Calculated properties

PBE+D3(BJ) gives Tl2Al2SSe3 [P3m1] (-0.8% uniaxial strain along [1-100]) a volume of 26 Å³ per atom.
DFT-r2SCAN predicts that Sr₂InVS₆ [Pmm2, no. 25] (pressure: 2 GPa) has a volume of 24 Å³ per atom.
DFT-r2SCAN predicts that ScTiN₂ [P4/mmm, no. 123] has a volume of 10 Å³ per atom.
DFT-PBE predicts that ZrHfN₂ [P4/mmm, no. 123] has a volume of 12 Å³ per atom.
rSCAN gives B1 cadmium sulfide a volume of 20 Å³ per atom. As measured, CdS (F-43m) has a volume of 24.81 Å³/atom (diffraction).
PET-OMAD-S (machine-learned potential) predicts that In₂GaN₃ [P3m1, no. 156] has a volume of 14 Å³ per atom.
SevenNet-l3i5 (machine-learned potential) gives ScYAlN₃ [Imm2, no. 44] a volume of 12 Å³ per atom.
DFT-r2SCAN gives TaCd₃ [Pm3̄m, no. 221] (+1% (001) biaxial strain) a volume of 20 Å³ per atom.